DFT results

Task: estimate the MACE-MPA-0 (machine-learned potential) result for intermetallic ZrTlAl2 (P4/mmm).
Answer: mean atomic volume 19.1 Å³ per atom

Task: estimate the r2SCAN-L result for sudovikovite (platinum diselenide) (applied [1-100]–[11-20] shear of +2.25%).
Answer: average DOS within approximately ±0.2 eV of the Fermi level 0.166 states/eV per atom and average Fermi velocity 3.287 10⁵ m/s

Task: estimate the r²SCAN result for Ba5Ga5Sn (P-6m2) (-1.2% biaxial strain in the (0001) plane).
Answer: strain perpendicular to the (0001) plane 0.732 %

Q: What does rev-vdW-DF2 give for BiGaSe2Te (P3m1) (-0.8% (0001) biaxial strain)?
A: The average DOS within approximately ±0.2 eV of the Fermi level is 0.099 states/eV per atom.

Task: estimate the SevenNet-0 (machine-learned potential) result for Ga8As3Sb5 (P3m1) (+2.25% shear strain between [11-20] and [1-100]).
Answer: energy relative to the unstrained structure 0.764 meV/atom and tangential stress 0.394 GPa

Task: estimate the MACE-MPA-0 (machine-learned potential) result for K3SbO4 (P-43n).
Answer: lowest zone-center optical phonon frequency (negative if imaginary) -39.14 cm⁻¹

Task: estimate the HSE result for Pt2SrSiGe (I4mm).
Answer: average DOS within approximately ±0.2 eV of the Fermi level 0.412 states/eV per atom

Q: What does HSE give for Al8N2AsP3Sb2 (C2) (at the lattice parameters of Ga8N2AsP3Sb2)?
A: The computed smallest valence-to-conduction band gap at the same k-point is 1.587 eV and the median photon energy of the optical transitions is 4.978 eV.

Q: What does r²SCAN give for the strontium manganese antimonide SrMnSb2 (P4/nmm) (-0.75% (001) biaxial strain)?
A: The maximum site-projected spin moment is 4.246 μB, the energy relative to the unstrained structure is 1.111 meV/atom and the mean in-plane stress (negative in compression) is -0.844 GPa.
Experimentally, unstrained SrMnSb2 (orthorhombic Pnma) has an ordered moment of 3.8 μB (for Mn, neutron diffraction).

Task: estimate the GGA-PBEsol result for Al2MgSiO6 (R-3).
Answer: static dielectric constant ε_0 9.7

Q: What does AM05 give for intermetallic Ru8Cu (I4/mmm)?
A: The average DOS within approximately ±0.2 eV of the Fermi level is 0.900 states/eV per atom.

Q: What does HSE06+D3 give for ordered In0.625Ga0.375Te0.5Se0.5 (P3m1) (-0.5% (0001) biaxial strain)?
A: The computed smallest valence-to-conduction band gap at the same k-point is 0.826 eV, the energy relative to the unstrained structure is 0.420 meV/atom and the mean in-plane stress (negative in compression) is -0.510 GPa.